crystal	symmetry	case	theory	result	measured
orthorhombic LiAu2Bi	Cmcm	-	r²SCAN	formation energy -0.27 eV/atom	-
Bi2BrF7	Imm2	-	r2SCAN+rVV10	formation energy -2.16 eV/atom	-
ZrCl3	P63/mcm	-	GGA-PBE	volume 34.2 Å³/atom	ZrCl3 (C2/m): volume = 40.84 Å³/atom (diffraction)
trigonal Li2YBi2	P-3m1	-	r2SCAN+rVV10	formation energy -0.69 eV/atom	-
orthorhombic WSiSe4	Pca21	-	G0W0 with spin-orbit coupling	calculated band gap 1.78 eV	-
cubic ScMgCu4	F-43m	-	r2SCAN, from the optical spectrum	plasma energy of the free electrons 4.75 eV	-
hexagonal Ta2Ni3Ge	P63/mmc	-	r²SCAN	volume 13.2 Å³/atom	-
cubic BiTe	Fm-3m	-	r2SCAN+rVV10	density 8.40 g/cm³; cohesive energy 2.60 eV/atom; states at Fermi level 0.703 per eV per atom	BiTe (tsumoite, P-3m1): density = 8.23 g/cm³ (calculated from X-ray cell)
rhombohedral Ca2CoTaO6	R-3	temperature: 300	Boltzmann equation in r2SCAN+U	mean lattice thermal conductivity at 300 K by the Boltzmann equation in r2SCAN+U 2.57 W/(m K); lattice thermal conductivity in its worst direction at 300 K by the Boltzmann equation in r2SCAN+U 2.37 W/(m K); ratio of the best direction's lattice thermal conductivity to the worst's at 300 K by the Boltzmann equation in r2SCAN+U 1.13	-
HgMnS2	R3m	-	r2SCAN+rVV10	largest atomic moment 4.15 μB; magnetisation 0.00 T; lead of parallel spins over the best other order -90 meV per magnetic atom	-
rhombohedral Zn3WO6	R3	-	HSE	electronic permittivity 4.43; lowest optical vibration at Γ 58 cm⁻¹; highest vibration at Γ, with the longitudinal shift 884 cm⁻¹	-
tetragonal Y2Sb2TeI	P4/nmm	-	GGA-PBE	density 5.99 g/cm³; energy above competing phases 93 meV/atom; cohesive energy 3.96 eV/atom; states at Fermi level 0.20 per eV per atom	-